First-principles data

| crystal | symmetry | case | method | remark | calculated band gap [eV] | observed |
|---|---|---|---|---|---|---|
| Y6AgAu3In2 | I4mm | - | optB86b-vdW | - | 0.00 | - |
| Cd₈SeTe₇ | P4̄m2, #115 | - | TASK | - | 1.84 | - |
| Y-Cu-Zn compound Y₃CuZn₂ | P3̄m1, #164 | - | HSE12s | - | 0.00 | - |
| Ti-Mg compound Ti₃Mg₅ | Pmmm, #47 | - | GGA-PBEsol | - | 0.00 | - |
| BiGaSe2Te | P21/m | at 3 GPa | HSE06+D3(BJ) | doubtful: the gap is so narrow that the bands may be crossed or inverted | 0.14 | - |
| rubidium cadmium phosphide (RbCdP) | P6̄m2, #187 | - | rSCAN | - | 0.48 | - |
| 1T-PtS₂ | - | - | r²SCAN | - | 0.75 | band gap = 0.95 eV |
| yttrium scandium indium nitride (YSc₂InN₄) | P4̄2m, #111 | - | HSE | - | 2.82 | - |
| titanium tin oxide (TiSnO₄) | I4₁/amd, #141 | in the unit cell of HfSnO₄ | HSE | doubtful: two programs disagree under PBEsol | 3.85 | - |
| Sb2Se2S | C2/m | - | GW (G0W0 from r2SCAN) | - | 0.25 | Sb2Se2S (alloy, Pnma): band gap = 1.25 eV (nanostructure, optical absorption) |
| zincblende MgTe | - | - | GLLB-SC | - | 4.48 | band gap = 3.5 eV (quoted in the Experimental column of Table 1) |
| strontium rhodium germanide (SrRhGe₃) | I4mm, #107 | - | N12 | - | 0.00 | - |
| CsRb3Te4 | Pm | - | HSE | - | 1.68 | - |
| Nb-Ru-Al compound NbRu₂Al | Fm3̄m, #225 | ε = +1.5% along [111], all other strain components zero | MS1 | - | 0.00 | - |
| BiIn₂SbTe₆ | Cm, #8 | under +2.25% shear between [100] and [010] | rVV10 | - | 0.00 | - |
| beryllium cadmium zinc sulfide (BeCd₂ZnS₄) | R3m, #160 | - | HSE | - | 2.60 | - |